Ge<sub>3</sub>Si<sub>2</sub>C (P3m1, #156) by r2SCAN => density of states within about 0.4 eV of the Fermi level 0.085 states/eV per atom
Co-Fe compound CoFe (P-3m1, #164), Ni<sub>Co</sub> defect, biaxial ε<sub>∥</sub> = +1.5% on (0001), 12.5% Ni by PBEsol (remark: not the ground state; doubtful: the cells may be in different spin or electronic states, so their differences needn't come from the stated change) => density of states within about 0.4 eV of the Fermi level 1.366 states/eV per atom, spin polarisation near the Fermi level 4.00 %, net spin moment of the cell 10.66 μB, largest spin moment on one atom 1.410 μB
Sn<sub>2</sub>Si<sub>3</sub>C<sub>2</sub>Ge<sub>3</sub> (Cm, #8), Va<sub>Sn</sub><sup>×</sup> defect (4-fold site), 30 atoms per supercell by LDA => density of states within about 0.4 eV of the Fermi level 0.209 states/eV per atom
ZrGa3 (I4/mmm) by PBE => density of states within about 0.4 eV of the Fermi level 0.305 states/eV per atom
Zr<sub>3</sub>CN<sub>2</sub> (P-3m1, #164), N<sub>C</sub><sup>×</sup> defect, 36 atoms per supercell by LDA => density of states within about 0.4 eV of the Fermi level 0.274 states/eV per atom
copper manganese antimonide (CuMnSb) (I-4m2, #119) by r2SCAN => density of states within about 0.4 eV of the Fermi level 0.182 states/eV per atom, largest spin moment on one atom 4.106 μB [experimental value: CuMnSb (cubic half-Heusler, F-43m): ordered moment = 3.95 μB (for Mn)]
W-Pt-Cu-Al compound W<sub>2</sub>PtCuAl<sub>8</sub> (P4/mmm, #123) by PBEsol => density of states within about 0.4 eV of the Fermi level 0.185 states/eV per atom
InGaNAs (P3m1, #156) by PBE => density of states within about 0.4 eV of the Fermi level 0.108 states/eV per atom
Ta<sub>4</sub>ZnSiC<sub>2</sub> (P-6m2, #187) by vdW-DF2 => density of states within about 0.4 eV of the Fermi level 0.420 states/eV per atom
A15 Nb<sub>3</sub>Ga (Pm-3n, #223), H<sub>i</sub><sup>×</sup> defect, 32 atoms per supercell by r2SCAN => density of states within about 0.4 eV of the Fermi level 1.106 states/eV per atom
MoN (Amm2), under -3% of biaxial strain in the (10-10) plane by PBE => density of states within about 0.4 eV of the Fermi level 0.539 states/eV per atom
titanium molybdenum telluride (TiMoTe<sub>4</sub>) (Pmn2<sub>1</sub>, #31) by r²SCAN+D3(BJ) => density of states within about 0.4 eV of the Fermi level 0.627 states/eV per atom
ordered NbW<sub>0.5</sub>Mo<sub>0.5</sub> (P2/m, #10), Sc<sub>Nb</sub> defect, dopant: Sc, 6.25% by AM05 => density of states within about 0.4 eV of the Fermi level 0.761 states/eV per atom
MgCuAs (P4/nmm), Se substituting for As, 1 in 8 by PBEsol => density of states within about 0.4 eV of the Fermi level 0.139 states/eV per atom
iridium dioxide (P4<sub>2</sub>/mnm, #136), W<sub>Ir</sub> defect, on 1 of 8 sublattice sites by TPSS => density of states within about 0.4 eV of the Fermi level 0.458 states/eV per atom
Ti<sub>5</sub>CN<sub>4</sub> (R-3m, #166), Zr<sub>Ti</sub> defect (site 1 of 3), dopant: Zr, 20% by LDA => density of states within about 0.4 eV of the Fermi level 0.344 states/eV per atom
lanthanum platinum silicide (LaPt<sub>2</sub>Si<sub>2</sub>) (I4/mmm, #139) by optB86b-vdW => density of states within about 0.4 eV of the Fermi level 0.601 states/eV per atom
WMo2SnTe8 (Pm), As substituting for Te (site 8 of 8), 1 in 16 by PBE+D3(BJ) => density of states within about 0.4 eV of the Fermi level 0.472 states/eV per atom
manganese palladium germanide (MnPdGe) (P-62m, #189) by WC => density of states within about 0.4 eV of the Fermi level 0.412 states/eV per atom, spin polarisation near the Fermi level -43.15 %, largest spin moment on one atom 3.422 μB
Al-Cu compound Al<sub>2</sub>Cu (P-3m1, #164), Zn<sub>Al</sub> defect, dopant: Zn, 5.56% by AM05 => density of states within about 0.4 eV of the Fermi level 0.280 states/eV per atom
B2 RuAl (Pm-3m), neutral Al-on-Ru antisite, 32-atom cell by r2SCAN => density of states within about 0.4 eV of the Fermi level 0.589 states/eV per atom
NbWS<sub>3</sub>Se (P3m1, #156), As<sub>Se</sub> defect, dopant: As, 25% by GFN1-xTB (tight binding) => density of states within about 0.4 eV of the Fermi level 0.697 states/eV per atom
K2PbSiTe4 (C2/m), Al substituting for Si, 16.7% Al by r2SCAN => density of states within about 0.4 eV of the Fermi level 0.416 states/eV per atom
PtPdGeSi (Pm, #6), Va<sub>Ge</sub><sup>×</sup> defect (next to 4 Pd, 2 Pt and 2 Si), 32 atoms per supercell by PBE => density of states within about 0.4 eV of the Fermi level 0.248 states/eV per atom
calcium gold silver antimonide (Ca<sub>2</sub>AuAgSb<sub>4</sub>) (P-4m2, #115), Ca<sub>Sb</sub><sup>×</sup> defect (site 1 of 3), 32 atoms per supercell by PBEsol => density of states within about 0.4 eV of the Fermi level 0.465 states/eV per atom
covellite CuS (P63/mmc) by PBEsol => density of states within about 0.4 eV of the Fermi level 0.325 states/eV per atom
Cd3SnTe4 (P4/mmm) by r2SCAN (remark: doubtful) => density of states within about 0.4 eV of the Fermi level 0.195 states/eV per atom
CoNiSi4 (P4/nmm) by PBEsol => density of states within about 0.4 eV of the Fermi level 0.202 states/eV per atom
Mn4SSe7 (R3), neutral Mn vacancy (next to 6 Se), 24-atom cell by RPBE => density of states within about 0.4 eV of the Fermi level 0.709 states/eV per atom, spin polarisation near the Fermi level -54.73 %, net spin moment of the cell 10.12 μB, largest spin moment on one atom 1.774 μB
Ca-Pb compound CaPb (P4/mmm, #123) by SCAN => density of states within about 0.4 eV of the Fermi level 0.462 states/eV per atom
WAu7 (Im-3m) by WC (remark: doubtful) => density of states within about 0.4 eV of the Fermi level 1.014 states/eV per atom
Ru-Al compound Ru<sub>2</sub>Al<sub>3</sub> (I4/mmm, #139) by optB88-vdW => density of states within about 0.4 eV of the Fermi level 0.314 states/eV per atom